Computed values

Formula & Space group & System & Functional & Result & observed \\
\hline
LuNiIr & Imma & - & r²SCAN & bulk modulus B 186 GPa & - \\
intermetallic SrPd₅ & #191 & - & LDA & cell volume per atom 17.5 Å³ per atom & volume 18.37 Å³/atom (diffraction) \\
stannite-type Cu₂FeGeSe₄ & - & - & r²SCAN & rigidity modulus 28 GPa; Young's modulus (Y) 73 GPa & - \\
indium gallium oxide (In₃GaO₆) & #206 & - & HSE06 & computed lowest direct bandgap 2.87 eV; crystal density 6.94 g/cm³; decomposition energy ΔEd (compound minus competing phases) 45 meV/atom & - \\
scandium niobium carbide (ScNb₄C₄) & #12 & neutral missing C atom & r²SCAN & ΔM_tot per vacancy 0.00 μ_B & - \\
intermetallic Sr₄Au₃Zn & #25 & - & r²SCAN & cell volume per atom 29.9 Å³ per atom & - \\
ScSI & #59 & - & HSE06 & computed lowest direct bandgap 2.66 eV & - \\
potassium magnesium fluoride (K₄MgF₆) & #167 & - & r2SCAN+rVV10 & rigidity modulus 23 GPa; Young's modulus (Y) 57 GPa & - \\